DFT results

[PET-OMat-S (machine-learned potential)] Al2NiPt (Fm-3m, cubic): bulk elastic modulus = 171 GPa
[DFT-PBEsol] AlPb3 (Pm-3m): maximum phonon frequency at Γ (simulation cell) = 102.6 cm-1, mixing energy relative to Pb and Al in the Fm-3m structure = 176.6 meV atom⁻¹
[HISS] MgLa2GaN (P4/mmm): cell volume per atom = 23 Å3/atom
[DFT-PBEsol] In2N3Sc (P-3m1, trigonal): cell volume per atom = 12 Å3/atom
[SevenNet-0 (machine-learned potential)] AsNbS (Immm, orthorhombic), uniaxially strained by +3% along [001], zero transverse strain: total energy per atom referenced to zero strain = 7.201 meV atom⁻¹, uniaxial stress (tension positive) = 4.094 GPa
[rev-vdW-DF2] ordered ZrS1.5Te0.5 (Pm, monoclinic): calculated E_g = 0.0 eV
[vdW-DF] CaPdAuZn (R3m): enthalpy of formation = -0.7 eV per atom
[r2SCAN0+SOC] GaPO4 (C2221): calculated E_g = 7.8 eV; vs lab value: GaPO4 (P3121): band gap = 7.1 eV
[HSEsol] MnRh2Ta (P4/mmm, tetragonal) (remark: doubtful: it relaxed to a cell whose proportions differ from the given one's by over 8%): calculated E_g = 0.0 eV
[DFT-HSE06] Na2Se5 (C2/m, monoclinic), constrained to the Na2Te5 lattice: calculated E_g (direct) = 1.346 eV
[DFT-PBEsol] low cristobalite (O2Si): stiffness matrix element C44 = 71.08 GPa, VRH Poisson's ratio = -0.226, longitudinal sound velocity v_l (polycrystalline) = 5.491 km/s, speed of sound (shear waves, polycrystal) = 4.226 km/s, Debye temperature from elastic wave velocities = 546.2 K; vs lab value: C44 = 67.2 GPa (Brillouin scattering), Poisson's ratio = -0.16 (α-cristobalite, average over directions), Debye temperature = 475 K (cristobalite, low-temperature limit); O2Si (amorphous): transverse speed of sound = 3764 m/s (293 K, fused silica); O2Si (amorphous, fused quartz): longitudinal speed of sound = 5968 m/s
[SevenNet-l3i5 (machine-learned potential)] As7Ca4Sn (Cm, monoclinic): cell volume per atom = 24 Å3/atom
[DFT-HSE06] B2CaRu3 (P6/mmm, hexagonal), constrained to the CaCo3B2 lattice: calculated E_g = 0.0 eV
[DFT-r2SCAN] Br2FrK (R-3m, rhombohedral), constrained to the FrKCl2 lattice: calculated E_g (direct) = 4.804 eV
[DFT-PBEsol] Ta4TiCN4 (P3m1): stiffness matrix element C13 = 131.4 GPa, stiffness matrix element C33 = 811.2 GPa, stiffness matrix element C44 = 155.2 GPa, largest local magnetic moment (spin contribution) = 0.349 μ_B, VRH Poisson's ratio = 0.244, longitudinal sound velocity v_l (polycrystalline) = 6.731 km/s
[DFT-PBEsol] CaHfN2 (I-42d, tetragonal): stiffness matrix element C13 = 99.32 GPa, stiffness matrix element C33 = 77.61 GPa, stiffness matrix element C44 = 62.76 GPa, VRH Poisson's ratio = 0.355, longitudinal sound velocity v_l (polycrystalline) = 4.338 km/s, speed of sound (shear waves, polycrystal) = 2.058 km/s
[DFT-r2SCAN] Br6CdGe (R-3, rhombohedral), constrained to the CdSiBr6 lattice (remark: without LO-TO splitting): highest optical phonon frequency at Γ = 203 cm-1
[DFT-PBEsol] fct CoPt (remark: without LO-TO splitting): highest optical phonon frequency at Γ = 224 cm-1
[DFT-PBEsol] AuBa2BrO2 (R-3m, rhombohedral): electron band mass = 0.63 m_e
[DFT-r2SCAN] Mo2V3 (R-3m, rhombohedral), at 12 GPa (remark: without LO-TO splitting): highest optical phonon frequency at Γ = 302 cm-1
[DFT-PBEsol] ordered Ta1.5Nb0.5V3Al (R3m, rhombohedral): enthalpy of formation = -0.1 eV per atom
[MACE-MPA-0 (machine-learned potential)] NPTi2 (R3m, rhombohedral): cell volume per atom = 12 Å3/atom
[RS-DDH] BeSe (P42/mnm, tetragonal): calculated E_g (direct) = 4.533 eV; vs lab value: BeSe (zincblende, F-43m): smallest direct gap = 5.5 eV (direct gap at zone centre)
[rev-vdW-DF2] PtS2SeSn (C2/m, monoclinic): calculated E_g (direct) = 0.948 eV
[AM05] SiGe (Fmmm), -1.5% biaxial strain in the (001) plane: total energy per atom referenced to zero strain = 4.524 meV atom⁻¹, ⟨σ_∥⟩ (tension positive) = -2.149 GPa
[SevenNet-l3i5 (machine-learned potential)] TiCo2Ga (Fm-3m): cell volume per atom = 12 Å3/atom; vs lab value: volume = 12.50 Å³/atom (diffraction)
[SevenNet-l3i5 (machine-learned potential)] anti-CdI2-type OTi2, under uniaxial strain of +1% in the [1-100] direction: cell volume per atom = 12 Å3/atom
[PET-OMAD-S (machine-learned potential)] GaHfScZn (F-43m, cubic): cell volume per atom = 18 Å3/atom
[BEEF-vdW] Al2IrPt (Cmme, orthorhombic): enthalpy of formation = -0.8 eV per atom
[optB88-vdW] ZrAuAg2 (I4/mmm): enthalpy of formation = -0.2 eV per atom
[DFT-PBEsol] MgHfCoGa (F-43m): N(E) within ~0.2 eV of E_F = 0.607 states/eV per atom, Fermi-surface average of v_F = 3.017 10⁵ m/s, G_H = 47.66 GPa, aggregate Young's modulus Y (VRH) = 126.5 GPa, stiffness matrix element C11 = 155.3 GPa, stiffness matrix element C12 = 105.2 GPa
[DFT-r2SCAN] AsAuCs2 (Cmcm, orthorhombic), (001) biaxial strain, ε = -0.75%: lattice parameter a = 11.05 angstrom, b-axis lattice constant = 7.759 angstrom, lattice constant c = 6.853 angstrom, volumetric mass density = 6.077 g/cm^3, mean nearest-neighbour distance = 3.092 angstrom, smallest first-neighbour distance of gold = 2.500 angstrom